Simulation summary

Compound; Symmetry; System; Functional; Remark; Result; experimental value
CsHgBr3; P3121; -; r²SCAN+rVV10; -; average volume per atom 36 Å^3/atom; CsHgBr3 (P32): volume = 37.04 Å³/atom (296 K, diffraction)
CsSnSe3; P-1; -; r²SCAN+rVV10; -; net spin moment 0.0 Bohr magnetons per atom; -
Sr3PbSe4; I4/mmm; -; r²SCAN+rVV10; -; "electron DOS mass 0.56 m_0; minimum directional electron effective mass 0.17 m_0; electron effective mass in the heaviest direction 1.95 m_0; energy of the next band above the CBM at the same k-point, relative to the CBM 0.26 eV; hole DOS mass 1.03 m_0; mh* along the lightest direction 0.19 m_0"; -
Tb2Pd2In; Immm; -; r²SCAN; -; enthalpy of formation -0.9 eV atom⁻¹; -
NdAgBi2; P4/nmm; -; r²SCAN+rVV10; 4f levels left out; calculated bandgap energy 0.0 eV; -
BaSr(TeO3)2; P1; non-spin-polarized; r²SCAN; -; "theoretical density 5.07 g cm⁻³; crystal binding energy relative to isolated atoms 4.59 eV atom⁻¹"; -
hafnium nitride iodide; Cmcm; -; derived from perturbation theory for the dielectric response (r²SCAN); -; in-plane birefringence Δn 0.291; -
AgAuBr4; I4/mcm; -; r²SCAN; -; high-frequency relative permittivity 7.74; -
BeSnF4; C2221; -; r²SCAN; -; static k value 8; -
1T-platinum disulfide; P-3m1; -; r²SCAN+rVV10; -; enthalpy of formation -0.4 eV atom⁻¹; formation enthalpy = -108.8 kJ/mol, or -0.3759 eV/atom
PdGeS; P213; -; r²SCAN+rVV10; -; average volume per atom 17 Å^3/atom; -
RbNa3HF3; Pm-3m; start: r²SCAN; G₀W₀@r²SCAN; -; "G0W0-corrected r2SCAN minimum direct band gap 8.53 eV; ΔEg (direct minus fundamental, G0W0 from r²SCAN) 0.13 eV"; -
Sn3SeS2; P213; -; r²SCAN; -; net spin moment 0.0 Bohr magnetons per atom; -
KNa2BeF5; I4/mcm; -; r²SCAN; -; enthalpy of formation -3.2 eV atom⁻¹; -
HfPdAs; P-62m; -; linear response in r²SCAN; -; λ 0.83; -
NaLiO; P4/nmm; -; vdW-DF3-opt2; -; net spin moment 0.0 Bohr magnetons per atom; -